Computed values

Calculations on CoSi2N2S2 (C2/m) (at 2 GPa) with HSEsol yield a net magnetic moment μ of 0.14 μB/atom.
With HSE06 hybrid DFT, we obtain for ε-In2S3 (+3% shear deformation between [0001] and [1-100]) a theoretical energy gap of 1.45 eV. Experiment gives unstrained In2S3 (β, I41/amd) a band gap of 2.0 eV (direct).
Calculations on Sc4La3GaO12 (No. 2) with HSE06 hybrid DFT (remark: doubtful: it includes the strain energy of another functional's geometry) yield a ΔHf of -3.27 eV/atom.
With HSE06 hybrid DFT, we obtain for ZrW2Mo5 (I4/mmm) an electronic DOS in a window of about ±0.2 eV centered on the Fermi energy of 0.412 states/eV per atom, a Voigt–Reuss–Hill shear modulus of 117.4 GPa, a Hill Young's modulus EH of 306.4 GPa, a single-crystal elastic constant C11 of 404.3 GPa, a single-crystal elastic constant C12 of 234.5 GPa and a single-crystal elastic constant C13 of 151.5 GPa.
With MACE-MPA-0 (machine-learned potential), we obtain for Sr3ZnMg3Si2 (No. 189) a single-crystal elastic constant C44 of 32.65 GPa, a Poisson's ratio (Hill) of 0.230, an isotropic aggregate VP of 4.846 km/s, a vt (polycrystal) of 2.870 km/s and a Debye characteristic temperature from elastic data of 319.5 K.
With rVV10, we obtain for TaPt2S3Te2Se (No. 8) an electronic DOS in a window of about ±0.4 eV centered on the Fermi energy of 0.442 states/eV per atom, a Voigt–Reuss–Hill shear modulus of 22.16 GPa, a Hill Young's modulus EH of 56.96 GPa, a maximum zone-centre vibrational frequency of the computational cell of 355.8 cm⁻¹, a ΔH_mix relative to TaPt2S3Se3 (Cm) and TaPt2S3Te3 (Cm) of -13.41 meV per atom and a Poisson's ratio (Hill) of 0.285.
Calculations on MgCu3B (P63/mmc) with HSE06 hybrid DFT yield an electronic DOS in a window of about ±0.2 eV centered on the Fermi energy of 0.143 states/eV per atom.
With CAM-B3LYP, we obtain for ordered Cd0.25Zn0.75Te (No. 115) a theoretical energy gap of 4.41 eV.
With PET-MAD-S 1.6 (machine-learned potential), we obtain for Ag2ScGaSe2Te2 (No. 5) a ΔHf of -0.69 eV/atom.
Calculations on Mo2Ir (No. 139) with r2SCAN meta-GGA yield a phonon-limited in-plane resistivity ρab at 300 K of 9.926 μΩ·cm, a phonon resistivity ρph parallel to c at T = 300 K of 16.66 μΩ·cm, an electron-phonon coupling constant λ of 0.416 and a mean free path le of conduction electrons at 300 K of 9.325 nm.
With PET-MAD-S 1.6 (machine-learned potential), we obtain for HgInPS (No. 160) (remark: without LO-TO splitting) a top zone-centre optical mode of 332 cm⁻¹.
With DFT (PBEsol), we obtain for Hf5AlN4 (No. 87) (pressurized to 6 GPa) an electronic DOS in a window of about ±0.2 eV centered on the Fermi energy of 0.315 states/eV per atom.
Calculations on Mg4SnS5 (No. 71) with HSE06 hybrid DFT yield a theoretical Eg^dir of 1.796 eV and a mh* (harmonic average over directions) of 0.238 m₀.
With HSE06 hybrid DFT, we obtain for β-PbO2 (P42/mnm) (-2.4% biaxial strain in the (100) plane) a V/N of 13.7 Å³ per atom. Experimentally, unstrained PbO2 (P42/mnm) has a volume of 13.87 Å³/atom (diffraction).
Calculations on La2CuBiS5 (Ima2) with DFT (PBEsol) yield a V/N of 20.9 Å³ per atom.
Calculations on MgGdPtGe2 (No. 119) with DFT (PBEsol) yield a vt (polycrystal) of 2.435 km/s and a Debye characteristic temperature from elastic data of 305.2 K.
With HSE12+SOC, we obtain for BaPbSe2 (P63/mmc) a theoretical Eg^dir of 1.807 eV, a mh* (harmonic average over directions) of 0.497 m₀, a Voigt–Reuss–Hill shear modulus of 23.08 GPa, a Hill Young's modulus EH of 58.88 GPa, a single-crystal elastic constant C11 of 65.86 GPa and a single-crystal elastic constant C12 of 29.48 GPa.
Calculations on CaMgBiI (R-3m) with rVV10 (remark: without LO-TO splitting) yield a top zone-centre optical mode of 235 cm⁻¹.
Calculations on Cs3TeF (No. 221) with r2SCAN meta-GGA (remark: without LO-TO splitting) yield a top zone-centre optical mode of 165 cm⁻¹.
With MACE-MPA-0+D3(BJ) (machine-learned potential), we obtain for CuAlTe2 (I-42d) (-1.5% biaxial strain in the (100) plane) (remark: without LO-TO splitting) a top zone-centre optical mode of 312 cm⁻¹.
Calculations on Li2CaMgBr6 (No. 146) with r2SCAN meta-GGA yield a ΔHf of -1.99 eV/atom.
Calculations on SrAl2Te4 (No. 97) with r2SCAN meta-GGA yield a ΔHf of -1.01 eV/atom.
With SCAN, we obtain for zinc-blende AlAs (F-43m) a V/N of 22.8 Å³ per atom. When it is measured, the volume is 22.67 Å³/atom (diffraction).
Calculations on LaAu2AgZn2 (No. 164) (with the lattice vectors of SrAu2AgZn2) with r2SCAN meta-GGA yield an average nearest-neighbour interatomic distance of 2.762 Å and a mean distance d_avg of the 14 nearest atoms from the La site of 3.412 Å.